DFT results

rev-vdW-DF2 gives CsCl-type MgSc (cell parameters taken from MgLu) a D(E) averaged from about 0.2 eV below to about 0.2 eV above E$_{F}$ of 1.314 states/eV per atom and an average band velocity magnitude at E$_{F}$ of 3.102 10⁵ m/s.

PBE gives Ca$_{3}$PbF$_{8}$ in P4/mmm, tetragonal (sheared by +5.4% between the [110] and [001] axes) an electron effective mass m* of 1.39 m₀.

rev-vdW-DF2 gives BP in P-6m2 a cell volume per atom of 16.0 Å^3/atom. Measurements on BP (F-43m) find a volume of 11.77 Å³/atom (diffraction).

PBEsol gives HfZrSiGe in Pm a mean bond length between the Zr site and its 7 nearest neighbours of 2.780 Å.